Simulation summary

Sn2ZrHf2Se10 [P-3m1, no. 164], S_Se (site 5 of 5), 1 out of 30; r²SCAN0; calculated max. energy gap near EF: 2.007 eV; calculated E_gap (HOMO-LUMO): 2.007 eV
Ti2Fe2RhPtAl2 [P-4m2], Si substituting for Al, 1 in 8; DFT-r2SCAN; density of states within about 0.4 eV of the Fermi energy: 0.378 states/eV per atom; spin polarization near the Fermi level: 61.56 %; total magnetic moment per cell: 5.003 μ_B; largest atomic spin magnetic moment: 1.365 μ_B
SnCu3 [P63/mmc, no. 194], As_Cu, 1 out of 18; DFT-HSE06; density of states within about 0.4 eV of the Fermi energy: 0.222 states/eV per atom
Zn2PtTa [P4mm, no. 99], (110)-oriented surface, film thickness 6.0 Å; DFT-PBEsol; work function: 4.60 eV
RuP3 [P-1, no. 2], (001)-oriented surface, film thickness 3.6 Å; DFT-HSE06; work function: 5.17 eV
InZr4Te8 [R-3m, no. 166]; DFT-r2SCAN; lattice constant a: 8.053 Å; c-axis lattice parameter: 23.90 Å
A15 Nb3Ge [Pm-3n], Ta substituting for Ge, 1 in 8; DFT-r2SCAN; substitutional energy: 0.55 eV
arsenopyrite-type FeAsSe, (110)-oriented surface, film thickness 11.8 Å; DFT-PBEsol; net magnetic moment μ: 0.06 μB/atom
ZnPd2Y3 [P-3m1, no. 164], (10-10)-oriented surface, film thickness 4.3 Å; HISS; density of states within about 0.2 eV of the Fermi energy: 0.688 states/eV per atom
ZrV3C4 [R-3m], (11-20) surface, 6.0 Å film; HSE12s (remark: doubtful: it includes the strain energy of another functional's geometry); surface energy γ: 2.89 J m-2
La5As4Bi [R-3m], (11-20) surface, 4.4 Å film; DFT-HSE06; ionisation energy: 3.94 eV
SnTi2 [Cmcm, no. 63], (001)-oriented surface, film thickness 4.4 Å; r²SCAN+D3(BJ); work function: 4.19 eV
Au3PtSc4 [Pmmm, no. 47]; r²SCAN+D3(BJ); density of states within about 0.4 eV of the Fermi energy: 0.665 states/eV per atom
ZnMoO4 [P2/c], Mn substituting for Mo, 1 in 4; r²SCAN+rVV10; substitutional energy: 4.28 eV
AgCaGe2 [P21/m, no. 11], (010)-oriented surface, film thickness 6.4 Å; DFT (LDA); surface energy γ: 0.90 J m-2
rock-salt UAs; DFT-PBEsol; atomic volume: 22.9 A^3/atom; vs experimental value: volume = 23.96 Å³/atom (diffraction)
Sn4NiLa2 [Amm2, no. 38]; SOGGA (remark: doubtful: it includes the strain energy of another functional's geometry); ΔHf: -0.76 eV per atom
ordered Cd0.8Zn0.2S [Imm2, no. 44], (010)-oriented surface, film thickness 10.2 Å; DFT-r2SCAN; ionisation energy: 6.19 eV
BiPtSe [P213, no. 198]; HISS; calculated band-gap energy: 0.00 eV; vs experimental value: BiPtSe (pyrite type): band gap = 0 eV (a metal, no gap)
Sn6CuAu3Pd2 [P-3m1, no. 164]; PET-OMat-S (machine-learned potential); atomic volume: 21.9 A^3/atom
pyrochlore Zr2Gd2O7; DFT-PBEsol; lattice constant a: 10.51 Å; vs experimental value: a = 10.503 Å (pyrochlore, powder XRD)
La2GeI2 [P-3m1, no. 164], 2D slab, 2L; HSE06+D3(BJ); ionisation energy: 5.18 eV
IrCr [P-6m2, no. 187], (11-20)-oriented surface, film thickness 12.0 Å; DFT-HSE06; density of states within about 0.2 eV of the Fermi energy: 0.703 states/eV per atom
ordered Cs0.2Rb0.8I [Immm, no. 71]; r²SCAN+D3(BJ)+SOC (remark: doubtful: it includes the strain energy of another functional's geometry); ΔHf: -1.91 eV per atom